| Formula | Space group | Theory | Result | lab value |
|---|---|---|---|---|
| PdTe₂ | Pa3̄, #205 | SevenNet-0 (machine-learned potential) | shear modulus (Hill average) 6.62 GPa; Young's modulus (Hill average) 19.24 GPa; elastic constant C11 77.91 GPa; elastic constant C12 65.70 GPa; elastic constant C44 6.98 GPa; Poisson's ratio (Hill average) 0.454 | - |
| zinc-blende SiGe | F-43m | PBEsol | shear modulus (Hill average) 57.44 GPa; Young's modulus (Hill average) 139.3 GPa; elastic constant C11 138.0 GPa; elastic constant C12 52.34 GPa; elastic constant C44 69.89 GPa | - |
| LiYTe₂ | R3̄m, #166 | PBEsol | shear modulus (Hill average) 22.34 GPa; Young's modulus (Hill average) 55.73 GPa; elastic constant C11 74.60 GPa; elastic constant C12 20.84 GPa; elastic constant C13 21.26 GPa | - |
| gamma-Si₃N₄ | - | MACE-MPA-0 (machine-learned potential) | shear modulus (Hill average) 275.8 GPa; Young's modulus (Hill average) 646.3 GPa; energy relative to the P63/m structure 151.9 meV/atom | shear modulus 148 GPa (γ, spinel, nanoindentation), Young's modulus 583.8 GPa (cubic spinel (gamma), ceramic, Brillouin scattering) |